{"compound": "corundum-type In2O3", "space_group": "R-3c", "method": "DFT-PBE", "cell parameter a [Å]": 5.581, "unit-cell edge length c [Å]": 14.77, "volumetric mass density [g/cm3]": 6.944, "⟨dNN⟩ [Å]": 2.158, "measured": "a = 5.49, c = 14.52 Å (corundum type), density 7.3115 g/cm³ (α, corundum)"}
{"compound": "FeNi2", "space_group": "I4/mmm", "method": "DFT-PBEsol", "cell parameter a [Å]": 2.472, "unit-cell edge length c [Å]": 10.44, "volumetric mass density [g/cm3]": 9.020, "⟨dNN⟩ [Å]": 2.463, "measured": "FeNi2 (awaruite, Pm-3m): density 8.1 g/cm³ (natural mineral, specific gravity, minor Co, S and SiO2)"}
{"compound": "zircon-type LuPO4", "space_group": "I4_1/amd", "system": "P = 15 GPa", "method": "DFT-PBEsol", "cell parameter a [Å]": 6.590, "unit-cell edge length c [Å]": 5.850, "volumetric mass density [g/cm3]": 7.057, "⟨dNN⟩ [Å]": 1.634, "minimum first-shell coordination distance d_min of O [Å]": 1.528, "maximum distance from O to its first-shell neighbors [Å]": 1.528, "measured": "LuPO4 (I41/amd) at ambient pressure: a = 6.783, c = 5.947 Å (diffraction), density 6.5 g/cm³ (single crystal, Ce-activated)"}
{"compound": "InGaN2", "space_group": "P3m1", "system": "+1% uniaxial strain along [11-20]", "method": "DFT-PBE", "cell parameter a [Å]": 3.398, "unit-cell edge length c [Å]": 16.66, "volumetric mass density [g/cm3]": 6.315, "⟨dNN⟩ [Å]": 2.029, "minimum first-shell coordination distance d_min of Ga [Å]": 1.948, "maximum distance from Ga to its first-shell neighbors [Å]": 2.060}
{"compound": "In4AlGa3N7P", "space_group": "Pm", "system": "+3% biaxial strain in the (001) plane", "method": "DFT-PBE", "cell parameter a [Å]": 8.375, "b-axis length [Å]": 3.560, "unit-cell edge length c [Å]": 8.154, "volumetric mass density [g/cm3]": 5.640, "⟨dNN⟩ [Å]": 2.067, "minimum first-shell coordination distance d_min of P [Å]": 2.296}
{"compound": "Mg3PAs", "space_group": "Pmm2", "system": "biaxial ε∥ = -1.5%, (010) plane", "method": "DFT-PBEsol", "cell parameter a [Å]": 4.168, "b-axis length [Å]": 4.370, "unit-cell edge length c [Å]": 6.106, "volumetric mass density [g/cm3]": 2.670, "⟨dNN⟩ [Å]": 2.589, "minimum first-shell coordination distance d_min of As [Å]": 2.639}
{"compound": "CrNbCSi", "space_group": "R3m", "system": "biaxial ε∥ = -1%, (0001) plane", "method": "DFT-PBEsol", "cell parameter a [Å]": 2.940, "unit-cell edge length c [Å]": 19.32, "volumetric mass density [g/cm3]": 6.373, "⟨dNN⟩ [Å]": 2.158, "minimum first-shell coordination distance d_min of Nb [Å]": 2.164, "maximum distance from Nb to its first-shell neighbors [Å]": 2.164}
{"compound": "HfSiO4", "space_group": "F-43m", "method": "DFT-PBE", "cell parameter a [Å]": 8.244, "volumetric mass density [g/cm3]": 3.207, "⟨dNN⟩ [Å]": 1.684, "minimum first-shell coordination distance d_min of O [Å]": 1.633, "maximum distance from O to its first-shell neighbors [Å]": 1.633, "measured": "HfSiO4 (hafnon, I41/amd): density 6.976 g/cm³ (X-ray)"}
{"compound": "KBiSn2O6", "space_group": "P4/mmm", "method": "DFT-PBEsol", "cell parameter a [Å]": 4.054, "unit-cell edge length c [Å]": 8.109, "volumetric mass density [g/cm3]": 7.245, "⟨dNN⟩ [Å]": 2.181}
{"compound": "ordered ZrSe0.5Te1.5", "space_group": "P3m1", "system": "biaxial ε∥ = -0.5%, (0001) plane", "method": "rev-vdW-DF2", "cell parameter a [Å]": 3.834, "unit-cell edge length c [Å]": 13.62, "volumetric mass density [g/cm3]": 6.171, "⟨dNN⟩ [Å]": 2.845, "minimum first-shell coordination distance d_min of Zr [Å]": 2.707, "maximum distance from Zr to its first-shell neighbors [Å]": 2.947}
{"compound": "SrCaRu2O6", "space_group": "Imm2", "system": "-1% uniaxial strain along [100]", "method": "DFT-PBEsol", "cell parameter a [Å]": 5.405, "b-axis length [Å]": 7.707, "unit-cell edge length c [Å]": 5.558, "volumetric mass density [g/cm3]": 6.108, "⟨dNN⟩ [Å]": 2.051, "minimum first-shell coordination distance d_min of O [Å]": 1.969}
{"compound": "Ru11Mo", "space_group": "Pmm2", "system": "under uniaxial strain of +1% in the [100] direction", "method": "DFT-PBE", "cell parameter a [Å]": 2.757, "b-axis length [Å]": 12.91, "unit-cell edge length c [Å]": 4.716, "volumetric mass density [g/cm3]": 11.95, "⟨dNN⟩ [Å]": 2.658, "minimum first-shell coordination distance d_min of Ru [Å]": 2.644}
{"compound": "ordered PtNiGe0.5Si1.5", "space_group": "Pm", "system": "biaxial ε∥ = +1%, (100) plane", "method": "DFT-PBE", "cell parameter a [Å]": 5.404, "b-axis length [Å]": 3.537, "unit-cell edge length c [Å]": 6.002, "volumetric mass density [g/cm3]": 9.618, "⟨dNN⟩ [Å]": 2.359, "minimum first-shell coordination distance d_min of Pt [Å]": 2.375}
{"compound": "γ-TiCu", "space_group": "P4/nmm", "method": "DFT (r2SCAN)", "cell parameter a [Å]": 3.105, "unit-cell edge length c [Å]": 5.871, "volumetric mass density [g/cm3]": 6.538, "⟨dNN⟩ [Å]": 2.583, "minimum first-shell coordination distance d_min of Ti [Å]": 2.627, "maximum distance from Ti to its first-shell neighbors [Å]": 3.153, "measured": "a = 3.11, c = 5.89 Å (γ, B11); TiCu (amorphous): density 6.25 g/cm³"}
{"compound": "PbSnCl4", "space_group": "C2/m", "method": "rev-vdW-DF2", "cell parameter a [Å]": 10.76, "b-axis length [Å]": 4.433, "unit-cell edge length c [Å]": 7.680, "volumetric mass density [g/cm3]": 4.367, "⟨dNN⟩ [Å]": 2.897, "angle between the a and c axes of the conventional cell [°]": 103.8}
{"compound": "Fe3Ni5", "space_group": "Pmm2", "system": "biaxial ε∥ = -0.5%, (001) plane", "method": "DFT-PBE", "cell parameter a [Å]": 2.496, "b-axis length [Å]": 7.018, "unit-cell edge length c [Å]": 5.092, "volumetric mass density [g/cm3]": 8.584, "⟨dNN⟩ [Å]": 2.483, "minimum first-shell coordination distance d_min of Ni [Å]": 2.467}
{"compound": "Cd6TeS3Se2", "space_group": "Cm", "method": "DFT (r2SCAN)", "cell parameter a [Å]": 15.87, "b-axis length [Å]": 4.307, "unit-cell edge length c [Å]": 10.21, "volumetric mass density [g/cm3]": 5.215, "⟨dNN⟩ [Å]": 2.600, "angle between the a and c axes of the conventional cell [°]": 105.4}
{"compound": "NiO2", "space_group": "R-3m", "method": "PBE+D3(BJ)", "cell parameter a [Å]": 2.814, "unit-cell edge length c [Å]": 14.32, "volumetric mass density [g/cm3]": 4.600, "⟨dNN⟩ [Å]": 1.880, "minimum first-shell coordination distance d_min of O [Å]": 1.880, "maximum distance from O to its first-shell neighbors [Å]": 1.880}
{"compound": "cubic SrVO3", "space_group": "Pm-3m", "system": "+1% biaxial strain in the (111) plane", "method": "DFT-PBEsol", "cell parameter a [Å]": 3.828, "volumetric mass density [g/cm3]": 5.522, "⟨dNN⟩ [Å]": 2.070, "minimum first-shell coordination distance d_min of O [Å]": 1.914, "maximum distance from O to its first-shell neighbors [Å]": 1.914, "out-of-plane strain ε⊥ for the (111) orientation [%]": -0.645, "measured": "unstrained SrVO3 (Pm-3m): a = 3.842 Å (diffraction)"}
{"compound": "Na2Li2TeSe3", "space_group": "P3m1", "method": "DFT-PBE", "cell parameter a [Å]": 4.559, "unit-cell edge length c [Å]": 10.87, "volumetric mass density [g/cm3]": 3.603, "⟨dNN⟩ [Å]": 2.747, "minimum first-shell coordination distance d_min of Na [Å]": 2.898, "maximum distance from Na to its first-shell neighbors [Å]": 3.063}
{"compound": "Ta2NbSi6", "space_group": "C222", "system": "under uniaxial strain of +2.4% in the [010] direction", "method": "DFT-PBEsol", "cell parameter a [Å]": 4.748, "b-axis length [Å]": 8.462, "unit-cell edge length c [Å]": 6.544, "volumetric mass density [g/cm3]": 7.875, "⟨dNN⟩ [Å]": 2.569, "minimum first-shell coordination distance d_min of Ta [Å]": 2.608}
{"compound": "Tb2Mn12P7", "space_group": "P-6", "method": "DFT-PBE", "cell parameter a [Å]": 9.291, "unit-cell edge length c [Å]": 3.604}
{"compound": "Cu4TiS4", "space_group": "I-42m", "method": "DFT-PBEsol", "cell parameter a [Å]": 5.357, "unit-cell edge length c [Å]": 10.47, "volumetric mass density [g/cm3]": 4.755, "⟨dNN⟩ [Å]": 2.287, "minimum first-shell coordination distance d_min of Ti [Å]": 2.282, "maximum distance from Ti to its first-shell neighbors [Å]": 2.282}
{"compound": "SnF4", "space_group": "I4/mmm", "system": "biaxial ε∥ = +1.6%, (001) plane", "method": "r2SCAN+D3(BJ)", "cell parameter a [Å]": 4.137, "volumetric mass density [g/cm3]": 4.912, "⟨dNN⟩ [Å]": 1.965, "maximum distance from F to its first-shell neighbors [Å]": 2.069, "measured": "unstrained SnF4 (I4/mmm): a = 4.05, c = 7.93 Å (diffraction); unstrained SnF4 (tetragonal, I4/mmm): density 4.78 g/cm³"}